{"formula": "diamond cubic silicon", "xc": "r2SCAN meta-GGA", "atomic volume [Å³/atom]": 20.1, "experiment": "volume = 20.02 Å³/atom (298 K, diffraction)"}
{"formula": "half-Heusler TiCoSb", "sg": "F-43m", "case": "at 2 GPa", "xc": "r2SCAN+rVV10", "atomic volume [Å³/atom]": 16.4}
{"formula": "Ag5CuSn2", "sg": "Pmm2", "case": "-1% biaxial strain in the (100) plane", "xc": "PET-OMAD-S (machine-learned potential)", "atomic volume [Å³/atom]": 17.3}
{"formula": "Bi7Sb", "sg": "R3m", "xc": "r2SCAN meta-GGA", "atomic volume [Å³/atom]": 36.1}